Simulation summary

Nb2TiMo [P4/mmm, #123], at the lattice parameters of Nb2WMo; rSCAN; calculated band gap 0.00 eV
LaPdAl [Pnma, #62]; PBEsol+U; calculated band gap 0.00 eV
iron trigallide (FeGa3) [P42/mnm, #136], -1.5% uniaxial strain parallel to [100]; HLE17; calculated band gap 0.45 eV
Cd2GeS4 [I-42m, #121]; GLLB-SC; calculated band gap 3.52 eV
orthorhombic silver aluminate, +1% uniaxial strain parallel to [010]; hybrid DFT (HSE06); calculated band gap 2.38 eV [observed: AgAlO2 (Pna21): optical gap = 2.95 eV (at an unstated temperature, on a powder)]
Ru8Cu [I4/mmm, #139]; hybrid DFT (HSE06); calculated band gap 0.00 eV
CrTa4NbB6 [P2/m, #10], at the lattice parameters of CrTa4NbC6; DFT-LDA; calculated band gap 0.00 eV
Pb4SnSe2Te3 [R-3m]; hybrid DFT (HSE06); calculated band gap 0.75 eV
TaMn2P2 [I4/mmm, #139]; DFT (PBEsol); calculated band gap 0.00 eV
orthorhombic inverse perovskite Sr3SiO, +1.2% (001) biaxial strain; hybrid DFT (HSE06); calculated band gap 0.86 eV [observed: unstrained Sr3SiO (Pnma): band gap = 0.84 eV (powder, diffuse reflectance)]
anatase-type zirconium dioxide; r2SCAN+rVV10; calculated band gap 4.49 eV [observed: ZrO2 (monoclinic, P21/c): band gap = 5.83 eV (direct)]
Be2Hg3S4Se [Imm2, #44]; hybrid DFT (HSE06); calculated band gap 1.41 eV